First-principles data

1. rhombohedral Bi2Se3 [R-3m]: r2SCAN+D3(BJ) atomic volume 29 A^3/atom; vs measured: volume 28.38 Å³/atom (diffraction)
2. SnCdTe2 [R-3m, rhombohedral]: MACE-MPA-0 (machine-learned potential) formation enthalpy -0.3 eV per atom
3. Heusler ScCu2In [Fm-3m, cubic], Mn_{Cu}, 1/16 substitution: DFT (PBEsol) a-axis length 6.326 angstrom, average distance from the impurity site to the 8 nearest atoms 2.765 angstrom, volumetric strain based on volume per atom 0.462 %
4. rutile (titanium dioxide): DFT (PBE) (remark: doubtful: it includes the strain energy of another functional's geometry) formation enthalpy -3.0 eV per atom; vs measured: formation enthalpy -945 kJ/mol (rutile, 298.15 K)
5. GaAlAsBi [R3m]: PET-OMAD-S (machine-learned potential) formation enthalpy 0.0 eV per atom
6. hawleyite (cadmium sulfide): WC atomic volume 25 A^3/atom; vs measured: volume 24.81 Å³/atom (diffraction)
7. Ga2Al2AsP3 [Fmm2, orthorhombic]: GFN1-xTB (tight binding) VRH shear modulus G 35.03 GPa, Hill-averaged Young's modulus 88.34 GPa, GaAlAs2–GaAlP2 mixing energy (P-4m2 endmembers as reference) -20.66 meV/atom, ν_H 0.261, estimated Vickers hardness (empirical correlation) 5.289 GPa, v_L (polycrystal) 5.639 km s⁻¹
8. sinoite (disilicon dinitride oxide): DFT-LDA (remark: doubtful: it includes the strain energy of another functional's geometry) formation enthalpy -2.1 eV per atom; vs measured: formation enthalpy -888 kJ/mol (powder, 298.15 K, Knudsen-cell mass spectrometry)
9. B2 LaMg [Pm-3m]: DFT (PBE) compression modulus 34 GPa
10. WMoS2Se2 [Cm, monoclinic], two-dimensional crystal, 1 layer thick: DFT-LDA VBM depth below vacuum 5.8 eV
11. Al2GaB3P6 [Cm]: DFT (PBE) compression modulus 102 GPa
12. Sn3Si2GeO12 [P1]: WC (remark: doubtful: it includes the strain energy of another functional's geometry) formation enthalpy -1.9 eV per atom
13. Ca3NAs [Pnma, orthorhombic], (001) surface, 10.0 Å thick film: DFT (PBEsol) average nearest-neighbor distance ⟨d_NN⟩ 2.452 angstrom, slab thickness d between the centres of the outermost atoms 8.936 angstrom, shortest interatomic distance 2.207 angstrom
14. Al2AsSb [R3m, rhombohedral], neutral Va_{As}, relative to the pure elements, supercell of 28 atoms: DFT (PBEsol) defect formation energy 3.7 eV
15. SbAsO4 [P21/m, monoclinic]: PBE0@PBE computed band gap E_g 5.1 eV
16. 3C-silicon carbide, (110) surface, 4.6-Å-thick slab passivated with hydrogen: WC VBM depth below vacuum 5.2 eV